DFT results

Q: What does r²SCAN+D3(BJ) give for CuSiO3 (Pmma, #51) ((001) plane strained biaxially by +0.5%) (remark: not the ground state)?
A: The unit cell dimension a is 8.642 Å, the lattice parameter b is 2.843 Å, the c lattice constant is 4.591 Å, the D_calc is 4.111 g/cm^3, the average distance from each atom to its closest neighbor is 1.684 Å and the minimum first-shell distance around O is 1.615 Å.
As measured, CuSiO3 (orthorhombic, CuGeO3 type, Pmma) has a = 8.774, b = 2.833, c = 4.636 Å (powder, standard setting, X-ray diffraction, on the paper's own axes).